Calculated properties

Ge₂PbSSeTe (I4mm), constrained to the Sn₂PbSSeTe lattice by r²SCAN => avg. NN distance rNN 2.654 angstrom, mean distance between the germanium site and the 6 closest atoms 3.091 angstrom
rutile stannic oxide (P4₂/mnm), -3% strain along [001], no Poisson relaxation by rigid-ion Morse (force field) => total energy per atom referenced to zero strain 14.95 meV/atom, longitudinal stress in uniaxial tension (+) or compression (−) -13.70 GPa
AlAs₂Ga₃Sb₂ (P3m1), biaxially strained by -3% in the (112̄0) plane by PBEsol (remark: without LO-TO splitting) => top zone-centre optical mode 363 cm⁻¹
Cd2ScBiO6 (R3) by MACE-MPA-0 (machine-learned potential) => B0 140 GPa
LiTe₂Y (P3̄m1) by PET-OMat-S (machine-learned potential) => softest optical mode frequency at q = 0 (negative if unstable) 87.18 cm⁻¹, lattice thermal conductivity at 300 K, averaged over x, y and z 1.547 W/m-K, lattice thermal conductivity perpendicular to the c axis at 300 K 1.901 W/m-K, phonon thermal conductivity along the c-axis at 300 K 0.839 W/m-K, directionally averaged lattice thermal conductivity at 300 K without isotope scattering 1.556 W/m-K
monoclinic Ga2S3 (Cc), -1.5% uniaxial strain along [010], other dimensions held by PET-OMat-S (machine-learned potential) (remark: without LO-TO splitting) => top zone-centre optical mode 388 cm⁻¹ [measured: unstrained Ga2S3 (Cc): highest zone-centre phonon 407 cm⁻¹ (powder, Raman scattering)]
AlGa₃Mg₂O₈ (R3̄m), sheared by +4.5% between the [112̄0] and [11̄00] axes by PBEsol+D3 => total energy per atom referenced to zero strain 5.983 meV/atom, shear stress component 4.147 GPa
KNaI2Cl4 (P-1) by PET-MAD-S 1.6 (machine-learned potential) => Debye temperature (elastic) 136.0 K
Cd₂MgS₂Te (P3m1), at 3 GPa by HSE06 => softest optical mode frequency at q = 0 (negative if unstable) 30.31 cm⁻¹
GaInN₂ (R3̄m), +1.6% (101̄0) biaxial strain, out-of-plane dimension fixed by PET-OMAD-S (machine-learned potential) => total energy per atom referenced to zero strain 7.533 meV/atom, mean in-plane stress (negative in compression) 6.539 GPa
rocksalt tin arsenide (Fm3̄m) by PBEsol => C44 23.15 GPa, polycrystalline Poisson's ratio ν (Hill average) 0.290, longitudinal sound velocity vl (polycrystalline) 4.203 km/s, polycrystalline transverse sound velocity 2.285 km/s, Debye temperature (elastic) 265.6 K [measured: Debye temperature 235 K (calorimetric)]
CGaHf₂ (R3̄m), +1.5% strain along [112̄0], no Poisson relaxation by r²SCAN => N(E) within ~0.2 eV of EF 0.262 states/eV per atom, ⟨vF⟩ 6.888 10⁵ m/s, total energy per atom referenced to zero strain 3.453 meV/atom, longitudinal stress in uniaxial tension (+) or compression (−) 4.514 GPa
B₄P₃Sb (Amm2), -0.75% strain applied along the [100] axis by r²SCAN => calculated band gap Eg 0.47 eV
C₂N₂Ti₃V (P4/mmm) by SevenNet-0 (machine-learned potential) => enthalpy of formation -1.23 eV atom⁻¹
Mn₂N (dimanganese nitride) (P6₃/mmc) by HSE06 => mean atomic volume 8.5 A^3/atom
Ga₄S₅Se₃ (P1) by r²SCAN => mean atomic volume 24.1 A^3/atom
hexagonal indium(III) nitride, biaxially strained by -3% in the (101̄0) plane by r²SCAN => c-axis length 5.556 angstrom, density ρ 7.071 g cm⁻³, avg. NN distance rNN 2.142 angstrom, shortest In nearest-neighbour distance 2.142 angstrom, maximum distance from In to its first-shell neighbors 2.149 angstrom, ε⊥ (normal to the (101̄0) plane) 2.801 % [measured: unstrained InN (P63mc): a = 3.54, c = 5.7 Å; unstrained InN (wurtzite, P63mc): density 6810 kg/m³ (300 K)]
AuPd (I41/amd) by r2SCAN+D3(BJ)-ATM => mean atomic volume 16.0 A^3/atom
Cu₃NiTi₄ (P4mm) by r²SCAN => mean atomic volume 13.9 A^3/atom
rocksalt lead(II) selenide, -3.6% strain applied along the [111] axis by PET-OMAD-S (machine-learned potential) => mean atomic volume 28.2 A^3/atom [measured: unstrained PbSe (Fm-3m): volume 28.45 Å³/atom (120 K, diffraction)]
AsBe₂PSr (I4mm) by TM => enthalpy of formation -0.67 eV atom⁻¹
Sc2N (R-3m) by optB88-vdW => N(E) within ~0.2 eV of EF 0.691 states/eV per atom, ⟨vF⟩ 2.924 10⁵ m/s, unscreened plasma energy averaged over polarisation directions 3.501 eV, free-carrier plasma energy in the ab plane 4.054 eV, bare c-axis plasma frequency ωp,c 1.977 eV, ρ0λ averaged over transport directions 13.17 10⁻¹⁶ Ω m²
Br₄Rb₂S (I4/mmm) by r2SCAN+SOC => enthalpy of formation -1.23 eV atom⁻¹
RbSnInBr4Cl2 (C2), -2.4% biaxial strain in the (001) plane by r²SCAN => mean atomic volume 36.9 A^3/atom
AlGa₂N₂P (P3m1), biaxially strained by -1% in the (112̄0) plane by LDA => N(E) within ~0.2 eV of EF 0.079 states/eV per atom
Ba₂Nb₂O₇ (C2/m) by LDA => mean atomic volume 19.5 A^3/atom
AuCa₂P₂Pt (P6̄m2), biaxially strained by +1.5% in the (001) plane by optPBE-vdW => mean atomic volume 21.3 A^3/atom
MgSTe₄Zn₄ (I4̄) by LDA+U => mean atomic volume 25.7 A^3/atom
AlAsB₂P₂ (I4̄m2) by PBEsol => enthalpy of formation -0.17 eV atom⁻¹
Ag₂AlBS₄ (I4̄) by PBEsol => C13 75.53 GPa, C33 107.0 GPa, C44 23.07 GPa, polycrystalline Poisson's ratio ν (Hill average) 0.376, longitudinal sound velocity vl (polycrystalline) 5.237 km/s, polycrystalline transverse sound velocity 2.337 km/s
AgAuBaMg (R3m) by r²SCAN => bulk resistivity × MFP, basal plane 13.39 10⁻¹⁶ Ω m², ρ0 × λ (∥ c) 23.68 10⁻¹⁶ Ω m²
RuYZn (P6̄m2) by vdW-DF2 => mean atomic volume 20.8 A^3/atom